Compound & Space group & System & experimental value & Method & Remark & Result \\
\hline
gaseous PtF4⁺ & - & quartet, cation of: platinum tetrafluoride & - & ωB97X-D3(BJ) & - & Pt–F distance (center to ligand) 1.798 Å; smallest F–Pt–F valence angle 90 °; maximum F-Pt-F angle 180 ° \\
a 6-atom Ta cluster on Ir(111) & - & lowest form found, unreacted with the surface & - & RPBE & the same calculation in r2SCAN+rVV10 missed its lab check; a larger cell may hold a lower, longer shape; rests on an intact structure that is metastable against reacting with the surface & energy required to break up into separate 4- and 2-atom clusters on the surface 0.33 eV \\
barium titanate (BaTiO3) & #99 & tetragonal perovskite structure, in tension along [110], other stresses relaxed & - & GGA-PBEsol & in r2SCAN the structure is unstable, or nearly so, even before it's strained & tensile stress (true) at 30% extension 46.3 GPa; tensile stress (true) at 32.5% extension 47.6 GPa; tensile stress (true) at 35% extension 48.7 GPa; tensile stress (true) at 37.5% extension 49.4 GPa; tensile stress (true) at 40% extension 49.8 GPa; tensile stress (true) at 42.5% extension 49.9 GPa \\
rock-salt yttrium antimonide & #225 & - & a = 6.163 Å (rock salt, powder XRD refinement) & RPBE & without dispersion, so weakly bound layers or chains may lie too far apart & cell parameter a 6.263 Å \\
the gas-phase reaction BCl2(StBu) → BCl2(SH) + Me2C=CH2 & - & - & - & ωB97M(2)//PBE0-D3(BJ) & not checked against measurements & ΔH‡ (298 K), one step 223.4 kJ mol⁻¹ \\
t-Hf0.5Zr0.5O2 (112) slab in vacuum (P42/nmc, 8 cation layers) & - & indexed on a 3.6 × 3.6 × 5.2 Å cell, Hf and Zr in alternate planes, 2×1 cell, bare & - & r2SCAN+rVV10 & not checked against measurements; it may have no barrier to the lower form; only metastable & average metal–oxygen bond distance for surface O bonded to 2 cations 2.03 Å; average net atomic charge (Bader) of surface oxygen with 2 cation neighbors -1.26 e; average metal–oxygen bond distance for surface O bonded to 3 cations 2.11 Å; average net atomic charge (Bader) of surface oxygen with 3 cation neighbors -1.31 e \\
interstitial O in a stack of amorphous Al2O3 between W(110) electrodes & - & 3.5 Å inside the electrode from interface 1, 8.8×10¹³ per cm² & - & LAK & one site in one model; unstable Bader basins & Bader effective charge of the O atom (negative = electrons gained) -1.37 e \\
anatase TiO2 with 1 In for Ti and 1 Ta for Ti in 8 formula units & - & lowest arrangement found, stress-free & - & r2SCAN+rVV10 & this method missed its lab check; these methods wrongly put other TiO2 phases below rutile & relative energy (rutile = 0) 24.4 meV per formula unit \\
a-In–Ga–Zn–O with cation ratio In:Ga:Zn = 2:2:1 & - & Ga atom (bonded to 4 O and 1 H; to 4 O without the defect; 1.69 Å from the defect) at interstitial H (charge -1; as H on metal; nearest metals Zn at 1.7 Å, Ga at 1.7 Å, Ga at 3.1 Å, Ga at 3.4 Å and Zn at 3.5 Å) & - & HSE06 on r2SCAN geometries & such values missed their lab check; a learned potential made the glass; usually not the lowest form at this charge & ⁷¹Ga NMR quadrupolar coupling parameter C_Q -11.8 MHz \\
otherwise H-terminated Si(001)-(2×1) & - & reaction SiH2Cl2(g) → SiH2Cl* + Cl* (dissociative adsorption; SiH2Cl goes to the Sn atom and Cl to the Si atom) at the two atoms of one dimer (bare Si and bare Sn), 2.36 nm² cell & - & transition-state theory on HSE06-D3(BJ)//r2SCAN+rVV10 & r2SCAN+rVV10 missed its lab check on barriers; a barrierless path may exist & log10 of the reaction rate per free site in s⁻¹ from the gas at 1 Torr and 400 °C 1.8; log10 of the reaction rate per free site in s⁻¹ from the gas at 1 Torr and 600 °C 1.8; log10 of the reaction rate per free site in s⁻¹ from the gas at 1 Torr and 800 °C 1.8; log10 of the reaction rate per free site in s⁻¹ from the gas at 1 Torr and 1000 °C 1.8; log10(k/s⁻¹) from the adsorbed state at 400 °C 9.0; log10(k/s⁻¹) from the adsorbed state at 600 °C 9.7 \\
alpha-alumina & #167 & Mn_Al center, in its lowest form at each charge & - & HSE & the supercell may bias an open shell's anisotropy; not checked against measurements & minimum principal component of the elastic dipole tensor for q = 0 (positive = expansive) 2.5 eV; intermediate eigenvalue of the elastic dipole tensor in charge state 0 (positive for lattice expansion) 7.9 eV; highest principal component of the elastic dipole tensor, P_max (charge state 0, positive for expansion of the host) 9.0 eV \\
Mo(100) with one top-layer Mo atom replaced by Ga & - & - & - & r2SCAN+rVV10 on rescaled rev-vdW-DF2 geometries & the same calculation in rev-vdW-DF2 missed its lab check on pure metals & energy change on replacing one molybdenum atom with gallium drawn from gaseous GaH3 less 3/2 H2, the removed atom going to solid molybdenum -3.23 eV \\
In–N bond cleavage in [In(OH)3–NH2]⁻ (a cluster model of InN in alkaline solution) by aqueous HF2⁻ & - & 3 further explicit waters, etchant at 1 mol/L, a path on which the metal first binds the new group & - & r2SCAN-D4/SMD//B3LYP-D4 & this method missed its lab check; the change with temperature is unreliable; continuum solvation is poor at so high a charge; the metal has fewer neighbors than in many solids, so may react far more easily than its film; the metal may hold too few waters; ωB97M-V's barriers on metals are below measured ones & log10 of the Eyring rate constant per bond (s⁻¹) at 80 °C and 1 M etchant 8.4 \\
reduced-density amorphous InGaZnO4 (ρ = 5.24 g cm⁻³) & - & Zn atom (bonded to 4 O; 3.42 Å from the defect) at interstitial H (charge +1; as a hydroxyl; nearest metals Zn at 2.4 Å, In at 2.6 Å, In at 2.9 Å, In at 3.1 Å and Ga at 3.2 Å) & - & r²SCAN & not checked against measurements; a learned potential made the glass; without the cell's charged background, about 0.2 eV higher per unit of positive charge; with the core hole its sign may differ & initial-state zinc 1s core-electron binding energy minus its mean value in the film without defects 0.17 eV; change in the atom's initial-state Zn 1s binding energy on introducing the defect 0.10 eV \\
Pd adatom on pristine freestanding monolayer h-BN & - & where it lands, in a periodic sheet of 72 atoms & - & r2SCAN+rVV10 & - & highest occupied level relative to vacuum on the atom side -4.64 eV; bottom empty electronic level, measured from the vacuum level on the side where the atom sits -2.43 eV \\
tungsten digermanide (WGe2) & #62 & axes b < a < c & a = 6.399, b = 3.445, c = 8.544 Å (ICSD cell quoted in a database entry, on the paper's own axes) & r²SCAN & - & cell parameter a 6.379 Å; b-axis length 3.465 Å; c-axis length 8.539 Å \\
a-In–Ga–Zn–O with cation ratio In:Ga:Zn = 2:3:1 & - & O atom (bonded to 1 In, 2 Ga and 1 Zn at 1.90 to 2.50 Å), defect-free, quenched sample 1 & - & HSE06 on r2SCAN geometries & such values missed their lab check; a learned potential made the glass & electric quadrupole coupling constant C_Q of the O-17 nucleus 3.39 MHz \\
H2O adsorbed on hydroxylated monoclinic ZrO2(-111), with 4.5 bridging OH per nm² & - & coverage 0.75 per nm², intact & - & r2SCAN+rVV10 & a bond of the surface opens & net QTAIM charge of the adsorbate 0.01 e; change in vacuum level on adsorption -0.03 eV \\
gas-phase ion-pair formation e⁻ + GeF4(NMe3) → GeF4⁻ + NMe3⁺ + e⁻ & - & - & - & ωB97M-V//ωB97X-D3(BJ) & not checked against measurements & thermodynamic threshold (T = 0 K) 7.22 eV \\
bare Ru(0001) & - & reaction Ru(C6H6)(chd) → C12H13Ru* + H* (by C-H scission; Ru(C6H6)(chd) = (benzene)(1,3-cyclohexadiene)ruthenium) at a full inhibitor layer of (dimethylamino)trimethylsilane (bound by SiMe3(NMe2) → SiC5H14N* + ½ H2; 1.9 per nm²), less one molecule per cell,, 1.57 nm² cell & - & rev-vdW-DF2//r2SCAN+rVV10 & not checked against measurements; a higher saddle may lie on the way & ΔETS (vs. separated reactants) -1.52 eV; activation energy from the adsorbed state 0.06 eV; inhibitor-induced shift in transition-state energy (inhibited minus uninhibited surface, each at its best site) 1.10 eV \\
aqueous equilibrium [Al(C2O4)2(H2O)2]⁻ + C2O4²⁻ ⇌ [Al(C2O4)3]³⁻ + 2 H2O & - & ligand, in any protonation state: oxalate & - & PBE0-D3(BJ)/SMD//B3LYP-D4 with no outer waters & the same calculation in ωB97M-V/SMD missed its lab check; the method's mean absolute error on like measurements is 8.8 log units & lg K for complex formation at 25 °C 14.9 \\
Au_4 on bare Si(100)-p(2×2) featuring buckled surface dimers, no passivation & - & lowest form found, unreacted with the surface & - & r2SCAN+rVV10 & this method missed its lab check; rests on an intact structure that is metastable against reacting with the surface & E_f/atom, referenced to the bulk metal 0.09 eV; Eb = (E_slab + n E_atom − E_cluster/slab)/n 3.73 eV; energy required to break up into separate 2- and 2-atom clusters on the surface -0.34 eV \\
pristine W(110) & - & reaction [C4H7O]* + MoO2Cl2 → Cl* + [C4H7O]MoO2Cl* at a full inhibitor layer of butanal (bound by butanal → C4H7O* + ½ H2; 4.0 per nm²), 1.48 nm² cell, gas at 10 Pa & - & transition-state theory on rev-vdW-DF2//r2SCAN+rVV10 & not checked against measurements; a higher saddle may lie on the way; with estimated vibrations & decadic logarithm of the rate coefficient in s⁻¹ for reaction out of the adsorbed state at 400 °C 5.3 \\
Tl3Ca & #221 & r2SCAN structure & - & GGA-PBEsol & - & Fermi velocity averaged over the Fermi surface 10.5 ×10⁵ m/s \\
HN(CH3)2 surface species on a TaSi2(10-12) slab with silicon termination & - & - & - & RPBE//rev-vdW-DF2 & the same calculation in rev-vdW-DF2 missed its lab check & adsorption energy (negative values indicate binding) -0.49 eV; reaction energy to form it from the gases CH4, NH3 and H2 1.70 eV \\
reaction intermediate along the gas-phase insertion pathway from AlF3 and SiH2 to Al(SiH2F)F2 & - & singlet, with both the old and the new bonds & - & PBE0-D3(BJ)//ωB97X-D3(BJ) & not checked against measurements & 298 K enthalpy referenced to the isolated reactants -148.8 kJ mol⁻¹ \\
SiOCH, modeled as methylated amorphous SiO2 with 2.8 Si-CH3 and 1.4 OH per nm² & - & reaction Ru(tmm)(CO)3 → Ru(tmm)(CO)2* + CO (Ru(tmm)(CO)3 = tricarbonyl(trimethylenemethane)ruthenium) at a full inhibitor layer of 1,3-dimethylimidazol-2-ylidene (bound by IMe + H* → C5H9N2*; 0.7 per nm²), 1.45 nm² cell & - & r2SCAN+rVV10 & an unconfirmed saddle; one patch of a glass that a learned potential made; the slab may have a lower form & Bader charge on the reacting O atom in the transition state -1.45 e; Bader charge on the reacting Ru atom in the transition state 0.86 e; Bader charge on the reacting C atom in the transition state 1.09 e \\
gas-phase reaction AsH2(NHMe) → AsH3 + HN=CH2 & - & - & - & PBE0-D3(BJ) & - & modulus of the imaginary harmonic frequency of the transition structure 1090 cm-1; length of the C-H bond being cleaved at the first-order saddle point 1.331 Å; length of the As-N bond being cleaved at the first-order saddle point 2.474 Å; forming As-H bond length in the transition state 1.829 Å \\
(2×1)-reconstructed Si0.5Ge0.5(100) with each dimer atom capped by one Cl & - & reaction SiH2Cl2 → SiH2Cl* + Cl* (opening one of the surface's Si-Ge bonds), 1.22 nm² cell & - & r2SCAN+rVV10 & this method missed its lab check on barriers; a lower path may exist; one random arrangement of the alloy & activation energy from the adsorbed state 2.40 eV; ΔETS (vs. separated reactants) 2.15 eV \\
B-doped InGaZnO4 (R3m, 25% of Ga sites substituted, 3.1×10²¹ cm⁻³) & - & crystal with Ga and Zn in separate layers, periodic array of neutral dopants, at the undoped r2SCAN lattice, site symmetry 3m, no spin-orbit coupling & - & LAK on r2SCAN geometries & not checked against measurements; the valence band edge is ill-defined & valence band edge shift due to doping (lowest split component) -0.266 eV; VBM spectral weight (lowest split component) 20 %; doping-induced shift of the second-lowest sublevel of the split valence band edge 0.278 eV; spectral weight w of the second-lowest-lying state split from the VB edge 45 % \\
the gas-phase dissociative electron attachment e⁻ + AsH(OMe) → AsH + OCH3⁻ & - & - & - & CCSD(T)//ωB97X-D3(BJ) & not checked against measurements & thermodynamic threshold (T = 0 K) 1.25 eV \\
gas-phase reaction PEt2 → PEt + Et & - & - & - & ωB97M(2)//PBE0-D3(BJ) & - & bond-breaking enthalpy at 298 K 278.3 kJ mol⁻¹ \\